Simulation summary

hexagonal WSi2 [P6222, no. 180] / r²SCAN (remark: doubtful: it includes the strain energy of another functional's geometry) / E_f: -0.23 eV atom⁻¹ [experiment: WSi2 (I4/mmm): formation enthalpy = -91.8 kJ/mol]
hexagonal MoP, +2.4% uniaxial strain along [11-20] / GGA-PBE / N(E) within ~0.2 eV of EF: 0.433 states/eV per atom / mean carrier speed at the Fermi energy: 5.705 10⁵ m/s / strain-induced change in total energy: 6.733 meV atom⁻¹ / uniaxial stress (+ tensile, − compressive): 6.124 GPa
2H-SiC [P63mc], -1% uniaxial strain along [0001] / r²SCAN / volume per atom: 10.2 A^3/atom [experiment: unstrained SiC (P63mc): volume = 10.34 Å³/atom (diffraction)]
Pt-Fe-Co-Ni compound PtFeCo3Ni3 [P4mm, no. 99], -1.5% biaxial strain in the (001) plane, other dimensions held / GGA-PBE (remark: doubtful) / strain-induced change in total energy: 8.099 meV atom⁻¹
barium tin oxide BaSnO2 [P4mm, no. 99] / LDA (remark: doubtful: it relaxed to a cell whose proportions differ from the given one's by over 8%) / volume per atom: 17.4 A^3/atom
vanadium molybdenum tantalum carbide VMo2TaC4 [R3m, no. 160], -4.5% biaxial strain in the (10-10) plane / GGA-PBE / volume per atom: 9.8 A^3/atom
tantalum cobalt silicide TaCoSi [Pnma, no. 62] / GGA-PBE / volume per atom: 13.3 A^3/atom
delafossite AgAlO2 [R-3m, no. 166] / GGA-PBE / polycrystalline shear modulus in the Voigt-Reuss-Hill approximation: 61.00 GPa / polycrystalline Young's modulus (Hill): 161.7 GPa / elastic stiffness constant C11: 280.6 GPa / elastic stiffness constant C12: 80.36 GPa / elastic stiffness constant C13: 60.45 GPa
strontium cobalt arsenide Sr2Co6As5 [I4/mmm, no. 139] / GGA-PBE / volume per atom: 17.1 A^3/atom
orthorhombic NiGe [Pnma, no. 62] / GGA-PBEsol / bulk modulus B: 156 GPa
NaLiTaNbO6 [R3], -0.5% uniaxial strain along [1-100] / PBE0@PBE / computed bandgap energy: 5.80 eV
Tl12NFBr8 [P4/m, no. 83], +1.5% shear strain between [001] and [100] / HSE06@PBE / computed minimum direct energy gap: 1.679 eV
BaPd2PSb [P4mm, no. 99], +2% biaxial strain in the (001) plane / GGA-PBE / lattice parameter a: 4.496 Å / lattice constant c: 6.023 Å / D_calc: 6.859 g cm⁻³ / average nearest-neighbor distance: 2.717 Å / shortest Sb–X distance (X in the first shell): 2.672 Å / longest Sb bond length in the first coordination shell: 2.774 Å
ZrSSe [P3m1, no. 156], -1.2% uniaxial strain along [11-20] / GGA-PBEsol / computed bandgap energy: 0.20 eV [experiment: ZrSSe (P-3m1): band gap = 1.46 eV (single crystal, n-type, approximate)]
hafnium zirconium titanium nitride Hf2Zr3Ti3N8 [P2/m, no. 10] / GGA-PBEsol / lattice parameter a: 6.240 Å / unit cell dimension b: 3.129 Å / lattice constant c: 8.854 Å / D_calc: 8.512 g cm⁻³ / average nearest-neighbor distance: 2.170 Å / interaxial angle β in the conventional cell: 90.37 °
lanthanum scandium oxide LaScO3 [I4/mcm, no. 140], at 7.5 GPa / GGA-PBEsol / computed minimum direct energy gap: 3.199 eV [experiment: LaScO3 (Pnma) at ambient pressure: band gap = 6.0 eV (onset of optical conductivity)]